{"formula": "PrRu3B2", "sg": "P6/mmm", "case": "-2% isotropic strain within the (0001) plane", "xc": "SevenNet-0 (machine-learned potential)", "volume [Å³ per atom]": 13.5, "measured": "unstrained PrRu3B2 (P6/mmm): volume = 13.38 Å³/atom (diffraction)"}
{"formula": "Cd6S5Se", "sg": "P3m1", "case": "+0.8% isotropic strain within the (10-10) plane", "xc": "optB88-vdW", "energy relative to the unstrained cell [meV/atom]": 0.698, "mean in-plane stress, positive in tension [GPa]": 0.541}
{"formula": "Zn2As3I", "sg": "C2/c", "case": "uniaxial strain ∥ [010]: +1.5%, transverse dimensions constant", "xc": "PBE+D2", "theoretical smallest direct gap [eV]": 1.156}
{"formula": "rock-salt TiN", "xc": "revPBE", "elastic constant C44 [GPa]": 161.9, "measured": "C44 = 163 GPa (cubic)"}